{"compound": "Rb2SnH5F", "space_group": "No. 107", "method": "hybrid DFT (HSE06)", "theoretical Eg [eV]": 3.0}
{"compound": "C2H6Zn", "space_group": "No. 14", "system": "at 8 GPa", "method": "GW (G0W0 from r²SCAN)", "theoretical Eg (direct) [eV]": 6.386}
{"compound": "ZrO2", "space_group": "No. 137", "method": "DFT (PBEsol)", "average volume per atom [Å³/atom]": 11, "expt.": "volume = 11.16 Å³/atom (diffraction)"}
{"compound": "Mg3CdSn2O6", "space_group": "No. 99", "method": "TASK", "harmonic average of the effective mass of holes over crystal directions [m0]": 1.319}
{"compound": "Co2PtNi", "space_group": "No. 51", "method": "DFT (r2SCAN)", "DOS near EF (about ±0.2 eV) [states/eV per atom]": 0.794, "spin polarization around the Fermi energy [%]": -61.78, "highest spin magnetic moment among all atomic sites [μB]": 1.973}
{"compound": "ScBi2SeS3Cl", "space_group": "No. 8", "system": "+0.75% biaxial strain in the (001) plane", "method": "DFT (r2SCAN)", "average volume per atom [Å³/atom]": 25}
{"compound": "SrLaAgSe3", "space_group": "No. 12", "method": "DFT (PBEsol)", "theoretical Eg (direct) [eV]": 0.830}
{"compound": "Sr2Au2InGa5", "space_group": "No. 5", "method": "DFT (r2SCAN)", "Debye temperature from elastic constants [K]": 234.5}
{"compound": "VRuCoGa", "space_group": "No. 216", "method": "DFT-LDA", "DOS near EF (about ±0.2 eV) [states/eV per atom]": 1.188, "average band velocity magnitude at EF [10⁵ m/s]": 1.656, "spin polarization around the Fermi energy [%]": 44.81, "highest spin magnetic moment among all atomic sites [μB]": 0.414}
{"compound": "Mg2PbCl6", "space_group": "No. 162", "system": "+1.5% biaxial strain in the (0001) plane", "method": "hybrid DFT (HSE06)", "theoretical Eg [eV]": 5.2}
{"compound": "FeCoAl", "space_group": "No. 107", "method": "PBEsol+DMFT", "theoretical Eg [eV]": 0.0}
{"compound": "ZnCuSn2O6", "space_group": "R3", "method": "MACE-MPA-0 (machine-learned potential)", "formation energy from the elements [eV atom⁻¹]": -1.4}
{"compound": "Ir3Fe3Cu2", "space_group": "No. 65", "method": "PET-OMat-S (machine-learned potential)", "remark": "without LO-TO splitting", "highest-frequency Γ mode without LO–TO splitting [cm⁻¹]": 255}
{"compound": "RbClF", "space_group": "No. 139", "method": "hybrid DFT (HSE06)", "theoretical Eg (direct) [eV]": 4.814}
{"compound": "LiRhSe2", "space_group": "P-3m1", "method": "rMGGAC", "remark": "doubtful", "harmonic average of the effective mass of holes over crystal directions [m0]": 0.975}
{"compound": "V4TiC5", "space_group": "No. 166", "system": "+1% biaxial strain in the (0001) plane", "method": "DFT (PBEsol)", "DOS near EF (about ±0.2 eV) [states/eV per atom]": 0.414, "strain-induced change in total energy [meV atom⁻¹]": 3.633, "direction-averaged in-plane stress σip (positive for tension) [GPa]": 6.322}